Computed values

According to r2SCAN meta-GGA, rhombohedral Br2 Fr1 K1 (R-3m, No. 166) has a volume of 43.4 Å³/atom.

At the HSE06 hybrid DFT level, orthorhombic Ag1 Bi1 Na2 (Cmcm, No. 63) shows a volume of 27.8 Å³/atom.

At the GFN1-xTB (tight binding) level, Al5PAs3Sb (R3m) shows a volume of 22.3 Å³/atom.

At the DFT (PBEsol) level, trigonal lithium hexafluorobismuthate (LiBiF6) (P312, No. 149) shows a volume of 13.4 Å³/atom. Experiment gives LiBiF6 (R-3) a volume of 13.55 Å³/atom (diffraction).

At the HSE06 hybrid DFT level, rhombohedral ordered Hg0.4Zn0.6S0.4Te0.6 (R3m, No. 160) (-0.5% biaxial strain in the (10-10) plane) shows a volume of 27.5 Å³/atom.

At the HSE06 hybrid DFT level, omega-phase niobium metal shows a volume of 18.2 Å³/atom. In experiments on Nb (Im-3m), the volume is 18.56 Å³/atom (diffraction).

According to HISS, CuF3 (P6322) has a volume of 10.8 Å³/atom.

At the r2SCAN+SOC level, monoclinic ordered ZnGa0.5Al0.5 (C2/m, No. 12) shows a volume of 15.5 Å³/atom.

According to HISS, tetragonal ordered Ba0.5Ca1.5Zn (P4mm, No. 99) has a volume of 34.7 Å³/atom.

At the MACE-MPA-0 (machine-learned potential) level, V2IrCu (P4/mmm) shows a volume of 13.5 Å³/atom.

According to r2SCAN meta-GGA, orthorhombic In2 S1 Se2 (Imm2, No. 44) has a volume of 29.0 Å³/atom.

At the DFT (PBEsol) level, Na2LiSb (Fm-3m) shows a volume of 24.1 Å³/atom.

At the DFT (PBEsol) level, trigonal Al2 Ga1 Pd2 (P-3m1, No. 164) shows a volume of 15.8 Å³/atom.

At the r2SCAN meta-GGA level, cubic Rh3 Sn1 (Pm-3m, No. 221) shows a volume of 15.1 Å³/atom.

At the r2SCAN meta-GGA level, hexagonal Al1 H1 P1 Rb1 (P63mc, No. 186) (-3% biaxial strain in the (0001) plane) shows a volume of 20.9 Å³/atom.

At the rev-vdW-DF2 level, rhombohedral ordered Ga0.5Al0.5O (R-3m, No. 166) shows a volume of 10.6 Å³/atom.